First-principles data

Experiment gives Li2RuO3 (monoclinic dimerized honeycomb (valence bond crystal), P21/m) a band gap of 0.11 eV (single crystal, 300 K, infrared reflectance with Tauc-Lorentz fit). When Li2RuO3 (lithium ruthenate) (C2/m) is calculated with HSE06, the calculated Eg^dir is 1.71 eV.
We ran r2SCAN on intermetallic Hf6Fe5Co (Immm) and found that its Fe-site μ_spin magnitude (incl. SOC) is 1.07 μB and its Co-site μ_spin magnitude (incl. SOC) is 1.31 μB.
When intermetallic Y5Sn11 (Immm) is calculated with r2SCAN, the Fermi-level density of states is 0.40 per eV per atom.
When Sr2YCu2AlO7 (Ima2) is calculated with r²SCAN+U, the largest spin magnetic moment in an atom-centered sphere is 0.60 μB, the splitting between spin-up and spin-down bands averaged over the top 1 eV of filled states is 0.008 eV, the average spin splitting in the lowest 1 eV of unoccupied states is 0.004 eV and the total energy of the lowest non-AM ordering minus that of the lowest AM ordering is 0.0 meV per magnetic atom.
When barium strontium calcium sulfide (BaSr2CaS4) (P2/m) is calculated with r²SCAN+rVV10, the mh* (∥ b) is 0.86 mₑ, the hole eff. mass (2° from [101]) is 0.88 mₑ and the hole eff. mass (2° from [10−1]) is 1.2 mₑ.
When Ce2TiPdAs2O2 (P-4m2) is calculated with r2SCAN, the nearest-neighbour Ce–O distance is 2.36 Å, the nearest-neighbour Pd–As distance is 2.54 Å and the nearest-neighbour Ti–As distance is 2.54 Å.
When barium scandium fluoride (Ba2ScF8) (C2/m) is calculated with r2SCAN, the magnitude of the VBM offset between spin channels is 0.02 eV.
When tantalum platinum sulfide (Ta2Pt3S8) (Pbam) is calculated with r2SCAN, the shear modulus G is 24.8 GPa, the modulus of elasticity is 59.8 GPa, the Poisson's ratio ν is 0.21, the mass per unit volume is 7.44 g/cm^3, the modulus of hydrostatic compression is 29.1 GPa and the A^U is 2.3.
We ran HSE06 on V3BO6 (Pnma) and found that its calculated Eg^dir is 2.14 eV.
When intermetallic Ca5Mg4Zn (P4/mmm) is calculated with r2SCAN, the shear modulus G is 16.2 GPa, the modulus of elasticity is 40.6 GPa, the Poisson's ratio ν is 0.26, the mass per unit volume is 2.02 g/cm^3, the modulus of hydrostatic compression is 27.9 GPa and the A^U is 3.1.
When thallium zinc indium fluoride (TlZnInF6) (Imma) is calculated with r2SCAN, the mean atoms-in-molecules (AIM) basin volume for Tl is 33.9 Å3, the mean atoms-in-molecules (AIM) basin volume for Zn is 8.4 Å3, the mean atoms-in-molecules (AIM) basin volume for In is 11.2 Å3 and the mean atoms-in-molecules (AIM) basin volume for F is 15.4 Å3.
We ran r2SCAN on Ta6Mo5Ir (Immm) and found that its reflectance at 450 nm is 52 %, its reflectance at 550 nm is 57 %, its reflectance at 633 nm is 58 % and its reflectance at 650 nm is 58 %.
We ran r2SCAN on intermetallic Y3Pd3Ga8 (Immm) and found that its ΔHf is -0.78 eV per atom.
We ran r²SCAN+rVV10 on C18H17N3S2 (P21) and found that its mean atoms-in-molecules (AIM) basin volume for C is 10.6 Å3, its mean atoms-in-molecules (AIM) basin volume for H is 6.3 Å3, its mean atoms-in-molecules (AIM) basin volume for N is 12.4 Å3 and its mean atoms-in-molecules (AIM) basin volume for S is 28.6 Å3.
When intermetallic Ti2TaZn (P4/mmm) is calculated with r2SCAN, the Ti 3d contribution to N(EF) in states per eV per Ti atom is 0.87, the Ta 5d contribution to N(EF) in states per eV per Ta atom is 0.57 and the Zn 3d contribution to N(EF) in states per eV per Zn atom is 0.016.
We ran r2SCAN on beta-V2N (P-31m) and found that its electric field gradient (EFG) Vzz at vanadium nuclei is -2.69 ×10²¹ V/m², its EFG asymmetry parameter η at the V site is 0.43, its magnitude of CQ(V) is 3.39 MHz and its maximum vanadium nuclear quadrupole resonance (NQR) frequency is 0.712 MHz.
When vanadium nickel palladium arsenide (VNiPd2As2) (Pmc21) is calculated with r2SCAN, the 4s orbital population per As atom (occupied states) is 1.6, the occupied As 4s band centre relative to EF is -12.54 eV, the 4p orbital population per As atom (occupied states) is 3.7 and the occupied As 4p band centre relative to EF is -4.90 eV.
We ran r2SCAN on intermetallic LaAg6Sn6 (Immm) and found that its plasma frequency is 4.69 eV, its root mean square (RMS) electron velocity on the Fermi surface is 7.47 ×10⁵ m/s, its ρ0λ product is 17.9 ×10⁻¹⁶ Ω m², its ωp,min is 4.16 eV, its largest intraband plasma frequency is 4.98 eV and its electrical resistivity times electron mean free path (ρ·λ) for transport along the best axis is 15.3 ×10⁻¹⁶ Ω m².
When intermetallic ScAgIn2 (P4/mmm) is calculated with r2SCAN, the mean net atomic charge of Sc from Bader analysis is 1.44 e, the mean net atomic charge of Ag from Bader analysis is -0.67 e and the mean net atomic charge of In from Bader analysis is -0.38 e.
When K2BaCu(NO2)6 (potassium barium hexanitrocuprate(II)) (Fmmm) is calculated with r²SCAN+U, the mean net atomic charge of K from Bader analysis is 0.93 e, the mean net atomic charge of Ba from Bader analysis is 1.66 e, the mean net atomic charge of Cu from Bader analysis is 1.08 e, the mean net atomic charge of N from Bader analysis is 0.47 e and the mean net atomic charge of O from Bader analysis is -0.62 e.
We ran r2SCAN on LaPdCuP2 (I-4m2) and found that its 3d orbital population per Cu atom (occupied states) is 9.7, its occupied Cu 3d band centre relative to EF is -3.80 eV, its 3p orbital population per P atom (occupied states) is 3.7 and its occupied P 3p band centre relative to EF is -4.81 eV.
We ran r²SCAN+rVV10 on cesium iron titanium sulfide (Cs2FeTiS4) (Fddd) and found that its electric field gradient (EFG) Vzz at cesium nuclei is 4.04 ×10²¹ V/m², its EFG asymmetry parameter η at the Cs site is 0.97, its magnitude of CQ(Cs) is 0.335 MHz, its maximum cesium nuclear quadrupole resonance (NQR) frequency is 0.064 MHz, its electric field gradient (EFG) Vzz at iron nuclei is -15.6 ×10²¹ V/m² and its EFG asymmetry parameter η at the Fe site is 0.16.
When ytterbium manganese arsenide (YbMn2As2) (P-3m1) is calculated with r2SCAN, the net magnetization is 0.00 Bohr magnetons per atom.
We ran r2SCAN on LaMgCu2 (R-3m) and found that its mean atoms-in-molecules (AIM) basin volume for La is 24.8 Å3, its mean atoms-in-molecules (AIM) basin volume for Mg is 8.0 Å3 and its mean atoms-in-molecules (AIM) basin volume for Cu is 25.4 Å3.
We ran r²SCAN+U on TiF3 (titanium trifluoride) (C2/c) and found that its elastic stiffness C44 is 34.7 GPa, its elastic stiffness C55 is 37.5 GPa, its elastic stiffness C66 is 28.6 GPa, its elastic stiffness C15 is 22.5 GPa, its elastic stiffness C25 is -22.9 GPa and its elastic stiffness C35 is 2.6 GPa.
We ran HSE06 on cesium mercury aluminum selenide (CsHg2AlSe4) (I222) and found that its calculated electronic band gap is 2.26 eV.
When YPt2Al5 (Immm) is calculated with r2SCAN (remark: metallic, and in good metals electrons carry most of the heat), the B/G is 2.06, the longitudinal sound velocity is 5.22 km/s, the transverse speed of sound is 2.83 km/s, the average speed of sound is 3.16 km/s, the θD is 360 K and the glass limit of κ_lat is 0.89 W m⁻¹ K⁻¹.
We ran r²SCAN+rVV10 on intermetallic Sr2Pd3Bi4 (Fmmm) and found that its ⟨ε2^inter⟩ (800–2500 nm) is 31.
When Sr5Ca3Mn7FeO24 (Cm) is calculated with r²SCAN+U, the ΔHf is -2.47 eV per atom.
When intermetallic MgZr2Zn (P4mm) is calculated with r2SCAN, the 4d orbital population per Zr atom (occupied states) is 3.3, the occupied Zr 4d band centre relative to EF is -1.49 eV, the 3d orbital population per Zn atom (occupied states) is 10 and the occupied Zn 3d band centre relative to EF is -7.48 eV.
When KCuCoBr5 (C2/c) is calculated with r²SCAN+U+rVV10, the mean net atomic charge of K from Bader analysis is 0.86 e, the mean net atomic charge of Cu from Bader analysis is 0.84 e, the mean net atomic charge of Co from Bader analysis is 1.08 e and the mean net atomic charge of Br from Bader analysis is -0.56 e.
We ran r2SCAN on zirconium titanium carbide (ZrTi3C2) (P-3m1) and found that its Zr 4d contribution to N(EF) in states per eV per Zr atom is 0.59, its Ti 3d contribution to N(EF) in states per eV per Ti atom is 0.75 and its C 2p contribution to N(EF) in states per eV per C atom is 0.075.